First-principles data

Within DFT-HSE06, tetragonal AuInPd<sub>2</sub> (P4/mmm, No. 123) is found to have a calculated E<sub>g</sub> of 0.0 eV. VRu3 (I4/mmm) (on the lattice of VNi3) was studied in DFT-PBEsol, where its calculated E<sub>g</sub> equals 0.0 eV. Within DFT-r2SCAN, tetragonal Ba<sub>2</sub>NbO<sub>6</sub>Tl (I4/m, No. 87) is found to have a calculated E<sub>g</sub> of 2.5 eV. Within DFT-PBEsol, tetragonal LaLi<sub>2</sub>S<sub>4</sub>Y (I-4m2, No. 119) is found to have a calculated E<sub>g</sub> of 2.0 eV. tetragonal Gd<sub>2</sub>O<sub>3</sub> (P-4m2, No. 115) was studied in DFT-r2SCAN, where its calculated E<sub>g</sub> equals 1.6 eV. In experiments on Gd2O3 (cubic, Ia-3), the band gap is 5.4 eV. Within optB86b-vdW, La4AsPTe2 (Pmm2) (-1% biaxial strain in the (001) plane) is found to have a calculated E<sub>g</sub> of 0.0 eV. trigonal NiPt<sub>2</sub>Si<sub>3</sub>Ti<sub>3</sub> (P3m1, No. 156) (+2% uniaxial strain along [11-20]) was studied in AK13, where its calculated E<sub>g</sub> equals 0.9 eV. Within r2SCAN0, ferroelectric LiO<sub>3</sub>Ta (R3c, No. 161) (+2% uniaxial strain along [1-100]) is found to have a calculated E<sub>g</sub> of 6.3 eV. In the lab, unstrained LiO3Ta (R3c) shows a band gap of 4.8 eV (powder, UV-vis diffuse reflectance).